{"formula": "Ca₄LaO(BO₃)₃", "sg": "Cm, no. 8", "xc": "optB88-vdW", "unit-cell edge length a [angstrom]": 8.149, "lattice parameter b [angstrom]": 16.104, "c-axis length [angstrom]": 3.622, "unit-cell angle β [°]": 101.27, "measured": "a = 8.168, b = 16.081, c = 3.63 Å (X-ray diffraction, on the paper's own axes)"}
{"formula": "orthorhombic PtSi", "sg": "Pnma, no. 62", "xc": "B3LYP", "unit-cell edge length a [angstrom]": 5.789, "lattice parameter b [angstrom]": 3.625, "c-axis length [angstrom]": 6.029, "measured": "a = 5.93 Å (oP8, on the paper's own axes)"}
{"formula": "Ba₃Gd₂P₄S₁₆", "sg": "Pbcn, no. 60", "xc": "BLYP", "unit-cell edge length a [angstrom]": 19.990, "lattice parameter b [angstrom]": 10.698, "c-axis length [angstrom]": 13.176, "measured": "a = 19.127, b = 10.28, c = 12.648 Å (293 K, diffraction, on the paper's own axes)"}
{"formula": "Cs2HgSn3Se8", "sg": "P212121", "xc": "rev-vdW-DF2", "unit-cell edge length a [angstrom]": 7.990, "lattice parameter b [angstrom]": 12.603, "c-axis length [angstrom]": 18.613, "measured": "a = 7.92, b = 12.666, c = 18.538 Å (293 K, diffraction, on the paper's own axes)"}
{"formula": "Pd2MnSn", "sg": "Fm-3m", "xc": "AM05", "unit-cell edge length a [angstrom]": 6.314, "measured": "a = 6.38 Å (L21, 298 K)"}
{"formula": "La₃CuGeSe₇", "sg": "P6₃, no. 173", "xc": "r2SCAN", "unit-cell edge length a [angstrom]": 10.784, "c-axis length [angstrom]": 6.198, "measured": "a = 10.725, c = 6.133 Å (diffraction)"}
{"formula": "rock-salt CaTe", "sg": "Fm-3m, no. 225", "xc": "revPBE", "unit-cell edge length a [angstrom]": 6.464, "measured": "a = 6.345 Å (rocksalt)"}
{"formula": "LaNi", "sg": "Cmcm", "xc": "r2SCAN", "unit-cell edge length a [angstrom]": 3.820, "lattice parameter b [angstrom]": 11.038, "c-axis length [angstrom]": 4.315, "measured": "a = 3.907, b = 10.81, c = 4.396 Å (on the paper's own axes)"}
{"formula": "CaCl2-type CaBr₂", "xc": "rVV10", "unit-cell edge length a [angstrom]": 6.520, "lattice parameter b [angstrom]": 6.945, "c-axis length [angstrom]": 4.317, "measured": "a = 6.584, b = 6.871, c = 4.342 Å (diffraction, on the paper's own axes)"}
{"formula": "ZrAu₂", "sg": "I4/mmm, no. 139", "xc": "r2SCAN+D3", "unit-cell edge length a [angstrom]": 3.550, "c-axis length [angstrom]": 8.787, "measured": "a = 3.544, c = 8.732 Å (MoSi2 type)"}
{"formula": "Bi₃(TeO₆)(BO₃)", "sg": "P6₃, no. 173", "xc": "PBEsol", "unit-cell edge length a [angstrom]": 8.822, "c-axis length [angstrom]": 5.780, "measured": "a = 8.751, c = 5.898 Å (293 K, diffraction)"}
{"formula": "WCl6", "sg": "R-3", "xc": "revTPSS", "remark": "it relaxed far from the starting structure", "unit-cell edge length a [angstrom]": 7.391, "c-axis length [angstrom]": 19.589, "measured": "a = 6.1, c = 16.71 Å (α)"}
{"formula": "AgAuTe₄", "sg": "P2/c, no. 13", "xc": "BEEF-vdW", "unit-cell edge length a [angstrom]": 9.190, "lattice parameter b [angstrom]": 4.690, "c-axis length [angstrom]": 10.357, "unit-cell angle β [°]": 123.72, "measured": "b = 4.478 Å (X-ray structure refinement, on the paper's own axes)"}
{"formula": "B20 FeGe", "sg": "P213", "xc": "PBE", "unit-cell edge length a [angstrom]": 4.663, "measured": "a = 4.699 Å (cubic B20, 295 K, powder X-ray diffraction)"}
{"formula": "Sr₂ZnSn₂OS₆", "sg": "P-42₁m, no. 113", "xc": "rVV10", "unit-cell edge length a [angstrom]": 9.753, "c-axis length [angstrom]": 6.386, "measured": "a = 9.664, c = 6.33 Å (tetragonal)"}
{"formula": "EuVO4", "sg": "I41/amd", "xc": "LDA", "unit-cell edge length a [angstrom]": 7.145, "c-axis length [angstrom]": 6.261, "measured": "a = 7.237, c = 6.367 Å (zircon)"}
{"formula": "ScNi₂", "sg": "Fd-3m, no. 227", "xc": "revPBE+D3", "unit-cell edge length a [angstrom]": 6.790, "measured": "a = 6.906 Å (diffraction)"}
{"formula": "rock-salt ThC", "sg": "Fm-3m, no. 225", "xc": "r2SCAN0", "unit-cell edge length a [angstrom]": 5.376, "measured": "a = 5.34 Å (fcc)"}
{"formula": "K2Hg(CN)4", "sg": "Fd-3m", "xc": "MS2", "unit-cell edge length a [angstrom]": 12.866, "measured": "a = 12.76 Å (spinel)"}
{"formula": "LaCuOS", "sg": "P4/nmm", "xc": "PBE0", "unit-cell edge length a [angstrom]": 3.983, "c-axis length [angstrom]": 8.555, "measured": "a = 3.994, c = 8.521 Å"}
{"formula": "Na₃AlF₆", "sg": "P2₁/c, no. 14", "xc": "optB86b-vdW", "unit-cell edge length a [angstrom]": 5.407, "lattice parameter b [angstrom]": 5.632, "c-axis length [angstrom]": 9.454, "unit-cell angle β [°]": 124.60, "measured": "a = 5.414 Å (monoclinic alpha phase, 295 K, P21/n setting, diffraction, on the paper's own axes)"}
{"formula": "As₂O₅", "sg": "P2₁2₁2₁, no. 19", "xc": "rVV10", "unit-cell edge length a [angstrom]": 4.739, "lattice parameter b [angstrom]": 8.561, "c-axis length [angstrom]": 8.853, "measured": "a = 4.626, b = 8.45, c = 8.646 Å (diffraction, on the paper's own axes)"}
{"formula": "β-BeI₂", "xc": "HSE06+D3", "unit-cell edge length a [angstrom]": 11.877, "c-axis length [angstrom]": 21.127, "measured": "a = 12.19, c = 21.325 Å (diffraction)"}
{"formula": "rutile FeF₂", "xc": "r2SCAN+U", "unit-cell edge length a [angstrom]": 4.704, "c-axis length [angstrom]": 3.322, "measured": "a = 4.679, c = 3.304 Å (rutile)"}